According to RPBE, Sr2SnTiO6 (space group P4/mmm) has a volume per atom of 13.5 Å³/atom.
According to MEAM (force field), Fe$_{5}$Ni (space group R$\bar{3}$m) has a volume per atom of 13.6 Å³/atom.
According to LAK, Ga6AlSb7 (space group Imm2) (at 1.5 GPa) has a volume per atom of 29.8 Å³/atom.
At the PET-OMat-S (machine-learned potential) level, ordered CdSe$_{0.5}$Te$_{0.5}$ (space group R3m) ((0001) in-plane biaxial strain of +3%) shows a volume per atom of 34.3 Å³/atom.
According to DFT-PBEsol, InGaSTe (space group Fmmm) (under 2 GPa pressure) (remark: doubtful: the k-mesh, or the interpolation on it, may be too coarse) has a volume per atom of 23.6 Å³/atom.
According to SevenNet-l3i5 (machine-learned potential), Pb$_{3}$STe$_{2}$ (space group P$\bar{3}$m1) has a volume per atom of 32.5 Å³/atom.
At the DFT (LDA) level, rock-salt hafnium mononitride shows a volume per atom of 11.1 Å³/atom. In experiments on it, the volume is 11.53 Å³/atom (diffraction).
According to DFT-PBEsol, AuIn (space group P4/mmm) has a volume per atom of 20.0 Å³/atom.
According to PET-OMat-S (machine-learned potential), Ni$_{2}$AgSn (space group Fm$\bar{3}$m) has a volume per atom of 14.7 Å³/atom.
According to SevenNet-0 (machine-learned potential), Hf2ZrTiN4 (space group C2/m) has a volume per atom of 11.4 Å³/atom.
At the DFT-PBEsol level, anatase titania shows a volume per atom of 11.3 Å³/atom. Experimentally, it has a volume of 11.36 Å³/atom (diffraction).
According to DFT-PBEsol, hafnium monosilicide (space group Cmmm) has a volume per atom of 17.0 Å³/atom. Experiment gives HfSi (Pnma) a volume of 16.97 Å³/atom (diffraction).
At the revPBE level, ZnAl2S4 (space group Fd-3m) shows a volume per atom of 18.7 Å³/atom. In experiments on ZnAl2S4 (Fd-3m), the volume is 17.88 Å³/atom (diffraction).
According to DFT (LDA), AuInSn$_{2}$ (space group P$\bar{6}$m2) has a volume per atom of 24.9 Å³/atom.
According to PET-OMat-S (machine-learned potential), BaAgAs (space group P6$_{3}$/mmc) has a volume per atom of 28.5 Å³/atom. As measured, it has a volume of 27.32 Å³/atom (diffraction).
According to DFT-PBE, Cu$_{2}$Cd$_{3}$P$_{10}$ (space group R3m) (uniaxial strain ε = -1% along [1$\bar{1}$00]) has a volume per atom of 19.8 Å³/atom.